DFT results

compound; space group; system; method; remark; calculated band gap [eV]; experiment
InNd₄Te₂S; I4/mmm, No. 139; on the lattice of La4InTe2S; DFT (PBEsol); -; 0.0; -
CoFe₃Si₄; R3, No. 146; +3.6% biaxial strain in the (0001) plane; optB88-vdW; -; 0.0; -
NaZn4As3; R-3m; -; hybrid DFT (HSE06); -; 0.8; -
Sc2Co3Al; P63/mmc; -; DFT (PBEsol); -; 0.0; -
V₃WS₄Te₄; P6̄m2, No. 187; -; rev-vdW-DF2; -; 0.0; -
Cu3AuS2; R32; +4.5% uniaxial strain along [0001], other dimensions held; GW (G0W0@r2SCAN); doubtful: the step to a band edge, which was taken from another method's bands, may not hold here; 1.6; -
FeBaSO₆; P312, No. 149; -; DFT-LDA; doubtful: the gap is so narrow that the bands may be crossed or inverted; 0.0; -
MnNb₃O₆; P6₃22, No. 182; -; DFT (r2SCAN); -; 0.0; -
Pb₂FeLiO₆; I4/m, No. 87; -; DFT (r2SCAN); -; 0.0; -
BiCrO₃; Pm3̄m, No. 221; -; hybrid DFT (HSE06); -; 1.4; BiCrO3 (C2/c): band gap 2.7 eV (approximate value)
Al₅Ga₃N₈; Pm, No. 6; Pm order with 50% unlike pairs; DFT-LDA; -; 3.3; -
C5H5FBrN; P21/m; -; HSE06+D3; -; 3.6; -
ZnO; I4/m, No. 87; -; DD-RSH-CAM; -; 4.3; ZnO (P63mc): band gap 3.37 eV (powder, 10 K, photoluminescence)
Al₅Ni₂Ti; I4/mmm, No. 139; -; hybrid DFT (HSE06); -; 0.0; -
Ge₄Si₅C₃; P3m1, No. 156; +1.6% biaxial strain in the (0001) plane; r2SCAN-L; -; 0.0; -
γ-WO₃; -; +1% biaxial strain in the (010) plane; DFT (PBEsol); -; 1.3; unstrained WO3 (monoclinic, P21/c): band gap 2.8 eV
VNb₃O₈F₄; Pmm2, No. 25; on the lattice of TaNb3O8F4; hybrid DFT (HSE06); -; 3.0; -
HgZn₂MgSe₄; Aem2, No. 39; -; hybrid DFT (HSE06); -; 1.9; -
Sn3Te4; R-3m; on the lattice of Pt3Te4; rVV10; -; 0.0; -
Cu₃Ti; Fm3̄m, No. 225; -; hybrid DFT (HSE06); -; 0.0; -
Ag₄SeF₂; I4/mmm, No. 139; on the lattice of Ag4SF2; DFT-LDA; -; 0.7; -
CrAg₃Sc₃Se₈; R3̄m, No. 166; -; DFT (PBEsol); -; 0.0; -
In2SnGeGa2Se6; Amm2; +2.25% biaxial strain in the (001) plane, other dimensions held; MGGAC; -; 0.0; -
Ti3AlN; Pm-3m; -1.5% biaxial strain in the (111) plane; hybrid DFT (HSE06); -; 0.0; -
YCsCl₂Br₂; R3m, No. 160; -; HSE06@PBE; -; 5.6; -
SnAuSb; P2₁3, No. 198; +2% biaxial strain in the (001) plane; hybrid DFT (HSE06); -; 0.0; -
Co₂Ag₂In₃Sb₃; P3m1, No. 156; -1.2% uniaxial strain along [1-100]; hybrid DFT (HSE06); -; 0.0; -
ScTaCoSi2; C2/m; on the lattice of ScZrCoSi2; DFT (r2SCAN); -; 0.0; -
ScNa₂SbSe₄; P2/m, No. 10; -; rMS-RPBEl; -; 1.4; -
Ni₄Pt₄Mo; I4/mmm, No. 139; -; DFT (r2SCAN); -; 0.0; -
FeRb₂O₄; Cmcm, No. 63; spins alternating (001) planes; hybrid DFT (HSE06); -; 3.4; -
fcc Ar; Fm-3m; -; sX-LDA; -; 9.7; band gap 14.2 eV (fcc)